Hf3P2 (Pnma): calculated and measured properties

Density: calculated: PBEsol 11.35 g/cm³; r2SCAN 11.08 g/cm³ | experiment: 11.1 g/cm³ (X-ray)
Volume: calculated: PBEsol 17.49 Å³/atom; PET-OMat-S (machine-learned potential) 18.04 Å³/atom; r2SCAN 17.9 Å³/atom | experiment: 17.84 Å³/atom (293 K, diffraction)